Simulation summary

1. As₄BeCdSn₂ (I-42m): HSE06 formation energy -0.2 eV per atom
2. GeO₂ (Pa-3): SCAN+rVV10 formation energy -1.7 eV per atom; vs measured: GeO2 (quartz type, P3121): formation enthalpy = -131.7 kcal/mol
3. AlB₂GaIn₂Sb₆ (P1): LDA (remark: doubtful: it includes the strain energy of another functional's geometry) formation energy 0.2 eV per atom
4. BaCaLa₂O₅ (Immm): vdW-DF-cx (remark: doubtful: it includes the strain energy of another functional's geometry) formation energy -3.3 eV per atom
5. AsH₄P₃Ra₄ (R3m): PET-MAD-S 1.6 (machine-learned potential) formation energy -0.7 eV per atom
6. CuGaHg₂S₃Se (P1): vdW-DF-cx formation energy -0.5 eV per atom
7. Ag₂NiS₄Sn (Fmm2): HSE06 formation energy -0.4 eV per atom
8. Al₄GaP₃Se₃ (Pmm2): r2SCAN+D3(BJ)-ATM formation energy -0.8 eV per atom
9. LaLiSSe₂Sr (Cmcm): r2SCAN formation energy -2.1 eV per atom
10. BeCu2SiTe4 (I-42m): LDA (remark: doubtful: it includes the strain energy of another functional's geometry) formation energy -0.1 eV per atom
11. EuNi₃ (R-3m): PBEsol formation energy -0.1 eV per atom
12. Al₃Cu₂Ti (Pm): PBEsol formation energy -0.2 eV per atom
13. In₃Ni₂ (P-3m1): r2SCAN formation energy -0.2 eV per atom; vs measured: formation enthalpy = -104 kJ/mol (at 298 K)
14. Cu₂HfY (P4/mmm): HSE06 (remark: doubtful: it includes the strain energy of another functional's geometry) formation energy -0.1 eV per atom
15. CdMg₅Sn₂Zn₄ (I4/mmm): r2SCAN formation energy 0.0 eV per atom
16. LaNi₄Sn (Cmmm): r2SCAN formation energy -0.3 eV per atom
17. GeSn₃Zr₈ (P422): PBEsol formation energy -0.6 eV per atom
18. Cd₂Mg₂S₅Zn (Cm): r2SCAN+D3(BJ)-ATM (remark: doubtful: it includes the strain energy of another functional's geometry) formation energy -1.2 eV per atom
19. AsCa₂Cs₂Sb (P4mm): r2SCAN formation energy -1.0 eV per atom
20. AuCu₃Hg₄ (P4/mmm): PBEsol formation energy 0.1 eV per atom
21. AsAtCd₂ (I-42d): r2SCAN formation energy -0.4 eV per atom
22. BiF₅Na₂O (I4mm): PBEsol formation energy -2.0 eV per atom
23. CsH₂Pt (Cmcm): PET-MAD-S 1.6 (machine-learned potential) formation energy -0.3 eV per atom
24. Ag3IrAu2 (P4/mmm): LDA (remark: doubtful: it includes the strain energy of another functional's geometry) formation energy 0.2 eV per atom
25. As₂In₇P₅ (R3m): N12 (remark: doubtful: it includes the strain energy of another functional's geometry) formation energy -0.2 eV per atom
26. H₆KNaRbRh (P3m1): LDA (remark: doubtful: it includes the strain energy of another functional's geometry) formation energy -0.4 eV per atom
27. CdHgSe₃Zn (Cc): LDA (remark: doubtful: it includes the strain energy of another functional's geometry) formation energy -0.5 eV per atom
28. β-AuTi₃ (Pm-3n): r2SCAN-L formation energy -0.3 eV per atom
29. TiTa2Nb3C3 (R3): MACE-MPA-0 (machine-learned potential) formation energy -0.6 eV per atom
30. AuGaHf (F-43m): TM formation energy -0.4 eV per atom
31. HfSe₆Ti (Pm): rVV10 formation energy -0.9 eV per atom
32. GdGe₂MgPt (I-4m2): HSE06 formation energy -0.9 eV per atom